{"compound": "monoclinic ordered In0.5Ga0.25Al0.25Sb0.25As0.75", "space_group": "Cm, no. 8", "method": "PET-OMAD-S (machine-learned potential)", "average volume per atom [Å³ per atom]": 26.9}
{"compound": "orthorhombic SiSe2", "space_group": "Fdd2, no. 43", "method": "PBE", "average volume per atom [Å³ per atom]": 31.6, "experimental value": "SiSe2 (Ibam): volume 28.25 Å³/atom (diffraction)"}
{"compound": "antifluorite Na2Se", "space_group": "Fm-3m, no. 225", "method": "PBEsol", "average volume per atom [Å³ per atom]": 26.0, "experimental value": "volume 26.31 Å³/atom (diffraction)"}
{"compound": "monoclinic MnRuP2", "space_group": "P21/m, no. 11", "method": "PET-OMat-S (machine-learned potential)", "average volume per atom [Å³ per atom]": 12.5}
{"compound": "orthorhombic ordered Mg0.25Zn0.75S0.75Te0.25", "space_group": "Amm2, no. 38", "method": "PBE", "average volume per atom [Å³ per atom]": 23.1}
{"compound": "cubic ordered GaSb0.75As0.25", "space_group": "P-43m, no. 215", "method": "PBEsol", "average volume per atom [Å³ per atom]": 27.0}
{"compound": "hexagonal Mn3Pd3Si2Ge", "space_group": "P-6, no. 174", "method": "LDA", "average volume per atom [Å³ per atom]": 13.4}
{"compound": "Fe2W2Ni", "space_group": "Cmmm", "method": "r2SCAN", "average volume per atom [Å³ per atom]": 12.4}
{"compound": "TlGaTe2", "space_group": "I4/mcm", "method": "MS2", "average volume per atom [Å³ per atom]": 29.8, "experimental value": "volume 30.48 Å³/atom (diffraction)"}
{"compound": "hexagonal Hf3Rh3Si2Ge", "space_group": "P-6, no. 174", "method": "MACE-MPA-0 (machine-learned potential)", "average volume per atom [Å³ per atom]": 16.1}
{"compound": "tetragonal CoNiSi4", "space_group": "P4/nmm, no. 129", "method": "PBEsol", "average volume per atom [Å³ per atom]": 12.7}
{"compound": "trigonal Cd2HgSeTe2", "space_group": "P3m1, no. 156", "method": "PET-OMat-S+D3(BJ) (machine-learned potential)", "average volume per atom [Å³ per atom]": 32.9}
{"compound": "orthorhombic Ta2TiC3", "space_group": "Immm, no. 71", "method": "PBEsol", "average volume per atom [Å³ per atom]": 10.6}
{"compound": "tetragonal NaCuO", "space_group": "I4/mmm, no. 139", "method": "r2SCAN", "average volume per atom [Å³ per atom]": 14.9, "experimental value": "volume 15.27 Å³/atom (diffraction)"}
{"compound": "trigonal In3P2As", "space_group": "P3m1, no. 156", "method": "LDA", "average volume per atom [Å³ per atom]": 25.6}
{"compound": "cubic ZrOS", "space_group": "P213, no. 198", "method": "LDA", "average volume per atom [Å³ per atom]": 15.0, "experimental value": "volume 15.40 Å³/atom (diffraction)"}
{"compound": "hexagonal Cu3Sn", "space_group": "P63/mmc, no. 194", "method": "PET-MAD-S 1.6 (machine-learned potential)", "average volume per atom [Å³ per atom]": 14.1, "experimental value": "Cu3Sn (Cmcm): volume 14.29 Å³/atom (293 K, diffraction)"}
{"compound": "RbInS2", "space_group": "I-42d", "method": "PBEsol", "average volume per atom [Å³ per atom]": 29.6, "experimental value": "RbInS2 (C2/c): volume 29.33 Å³/atom (diffraction)"}
{"compound": "CdZnSeTe", "space_group": "R3m", "method": "Stillinger-Weber (force field)", "average volume per atom [Å³ per atom]": 28.1}
{"compound": "orthorhombic ZnGeAsP", "space_group": "I212121, no. 24", "method": "SevenNet-l3i5 (machine-learned potential)", "average volume per atom [Å³ per atom]": 21.9}
{"compound": "cubic ordered Ba0.5Sr0.5Zr0.5Ti0.5O3", "space_group": "F-43m, no. 216", "method": "PBE", "average volume per atom [Å³ per atom]": 13.8}
{"compound": "cubic K3Pb", "space_group": "Pm-3m, no. 221", "method": "PBEsol", "average volume per atom [Å³ per atom]": 44.5}
{"compound": "monoclinic ordered InAl0.5Ga0.5O3", "space_group": "Cm, no. 8", "method": "PBEsol", "average volume per atom [Å³ per atom]": 12.1}
{"compound": "orthorhombic NiAg2Al5", "space_group": "Pmm2, no. 25", "method": "MACE-MPA-0 (machine-learned potential)", "average volume per atom [Å³ per atom]": 15.6}
{"compound": "orthorhombic TiOBr", "space_group": "Pmmn, no. 59", "method": "rev-vdW-DF2", "average volume per atom [Å³ per atom]": 17.9, "experimental value": "volume 18.77 Å³/atom (diffraction)"}
{"compound": "orthorhombic Zn3Se2S", "space_group": "Imm2, no. 44", "method": "PET-OMAD-S+D3(BJ) (machine-learned potential)", "average volume per atom [Å³ per atom]": 20.6}
{"compound": "monoclinic RbAuI3", "space_group": "C2/m, no. 12", "method": "PBEsol", "average volume per atom [Å³ per atom]": 39.1, "experimental value": "volume 40.85 Å³/atom (295 K, diffraction)"}
{"compound": "orthorhombic WTa", "space_group": "Ama2, no. 40", "method": "PBEsol", "average volume per atom [Å³ per atom]": 17.0}
{"compound": "triclinic LaB2O4Br", "space_group": "P-1, no. 2", "method": "PBEsol+D3", "average volume per atom [Å³ per atom]": 13.5}
{"compound": "monoclinic PtPd2Hg", "space_group": "C2/m, no. 12", "method": "PBE", "average volume per atom [Å³ per atom]": 16.7}
{"compound": "rock salt SrS", "method": "MACE-MPA-0+D3(BJ) (machine-learned potential)", "average volume per atom [Å³ per atom]": 26.8, "experimental value": "volume 27.26 Å³/atom (diffraction)"}
{"compound": "cubic Pt3Hg", "space_group": "Pm-3m, no. 221", "method": "r2SCAN", "average volume per atom [Å³ per atom]": 16.5}